Simulation summary

crystal	symmetry	case	method	remark	magnetic moment [μB/atom]	experiment
chromium indium gallium oxide Cr2InGaO6	#6	-	r²SCAN	-	0.60	-
cubic manganese hexafluorozirconate	-	-	PBEsol+U	-	0.62	-
Cd2Mn5Te7	R3m	-	r²SCAN	not the ground state	1.79	-
magnesium vanadium oxide Mg3VO4	#13	(100)-plane biaxial strain: -1.2%	r²SCAN	-	0.00	-
intermetallic Ca2Co3Pt	#166	-	WC	-	0.68	-
intermetallic FeCo4Mn	#156	-	HSE06	-	2.51	-
iron gallium germanide Fe3GaGe2	#65	-	LDA	-	0.73	-
Mn2VO4	C2/m	-	PBEsol+SOC	not the ground state	1.57	-
intermetallic YRhNi2	#12	-	HSE12	doubtful: it relaxed to a cell whose proportions differ from the given one's by over 8%	0.35	-
intermetallic RuCo8	#139	-	HLE17	-	1.75	-
CaAuMnSi2	I-4m2	-	r²SCAN	-	0.80	-
stannite SnCoAg2S4	-	(100)-plane biaxial strain: -0.8%	r²SCAN	-	0.00	-
silver iron lead sulfide Ag2FePbS4	#42	-	rev-vdW-DF2	-	0.00	-
Mn2YGeSi	#107	-	PBEsol	-	0.71	-
calcium chromium manganese phosphide CaCrMnP2	#119	+3% biaxial strain parallel to (100), zero out-of-plane strain	PBEsol	-	0.62	-
L12 Pt3Ni	#221	-	r2SCAN+SOC	doubtful	0.42	-
CoC2N2S2	#12	under 0.5 GPa	PBE0	doubtful: the run may have ended in a false, metastable or unconverged electronic or spin state	0.14	-
V2HfS3Se3	#156	-	PBEsol+SOC	-	0.23	-
ruthenium manganese telluride RuMnTe4	#10	-	vdW-DF-cx	-	0.50	-
chromium iron cobalt silicide CrFeCoSi	#216	-	LDA	-	0.74	CrFeCoSi (alloy, Fm-3m): saturation moment per atom 0.705 μB (saturation magnetization)
intermetallic Nb2V2Au3	#156	-	LDA	not the ground state	0.17	-
strontium ruthenium indium oxide Sr2RuInO6	#225	-	WC	not the ground state	0.30	-
intermetallic MoNbAl6	#12	-	PBEsol	-	0.05	-
PtMn	P4/mmm	+0.75% biaxial strain in the (110) plane	PBEsol	-	0.00	-